[LAK] C15 HfV₂ (Fd3̄m): sound velocity, longitudinal = 4.71 km/s, shear wave velocity = 2.44 km/s, Debye temperature T_D = 312 K; vs measured: Debye temperature 187 K (Laves phase, calorimetric)
[MS2] marcasite-type chromium diantimonide: sound velocity, longitudinal = 4.46 km/s, shear wave velocity = 2.65 km/s, Debye temperature T_D = 307 K; vs measured: Debye temperature 290 K (marcasite/loellingite type, 90 K, calorimetric, maximum of the temperature-dependent Debye temperature)
[AM05] L21 Ni₂ZrSn: sound velocity, longitudinal = 5.14 km/s, shear wave velocity = 2.45 km/s, Debye temperature T_D = 328 K; vs measured: Debye temperature 318 K (Heusler)
[BLYP] cubic MnGa₄ (Im3̄m): sound velocity, longitudinal = 4.84 km/s, shear wave velocity = 2.95 km/s, Debye temperature T_D = 366 K; vs measured: Debye temperature 389 K (cubic PtHg4 type, calorimetric, relaxation calorimetry)
[BLYP] B1 rubidium iodide: sound velocity, longitudinal = 2.11 km/s, shear wave velocity = 1.20 km/s, Debye temperature T_D = 102 K; vs measured: longitudinal speed of sound 2.24 km/s (B1, polycrystal), transverse speed of sound 1.2 km/s (at 298 K), Debye temperature 103 K (0 K)
[GGA-PBE] hexagonal Sc₃In: sound velocity, longitudinal = 5.10 km/s, shear wave velocity = 2.96 km/s, Debye temperature T_D = 343 K; vs measured: Debye temperature 343 K (from elastic constants, sound velocity)
[optB86b-vdW] chalcopyrite cadmium tin diphosphide: sound velocity, longitudinal = 4.56 km/s, shear wave velocity = 2.44 km/s, Debye temperature T_D = 272 K; vs measured: Debye temperature 264 K (chalcopyrite)
[r²SCAN+D4] La3Te4 (I-43d): sound velocity, longitudinal = 3.60 km/s, shear wave velocity = 1.88 km/s, Debye temperature T_D = 196 K; vs measured: Debye temperature 205 K (calorimetric, low-temperature heat capacity)
[AM05] cubic cobalt diselenide: sound velocity, longitudinal = 5.52 km/s, shear wave velocity = 3.22 km/s, Debye temperature T_D = 423 K; vs measured: Debye temperature 345 K (calorimetric, low-temperature specific heat)
[PBE+U] tetragonal calcium wolframate (I4₁/a): sound velocity, longitudinal = 4.41 km/s, shear wave velocity = 2.32 km/s, Debye temperature T_D = 322 K; vs measured: longitudinal speed of sound 4.697 km/s (tetragonal, 293 K, Hill average of measured adiabatic single-crystal elastic constants), transverse speed of sound 2.466 km/s (tetragonal, 293 K, Hill average of single-crystal elastic constants), Debye temperature 355 K
[r²SCAN+U+rVV10] monoclinic FeTe₂O₅Br (P2₁/c): sound velocity, longitudinal = 3.54 km/s, shear wave velocity = 1.91 km/s, Debye temperature T_D = 238 K
[rVV10] α-copper indium selenide: sound velocity, longitudinal = 3.85 km/s, shear wave velocity = 1.91 km/s, Debye temperature T_D = 213 K; vs measured: longitudinal speed of sound 3.77 km/s (diamond-like, literature experiment), transverse speed of sound 1.982 km/s (polycrystal, 295 K, ultrasonic pulse-echo), Debye temperature 243.7 K (polycrystal, from elastic constants, pulse-echo overlap sound velocities)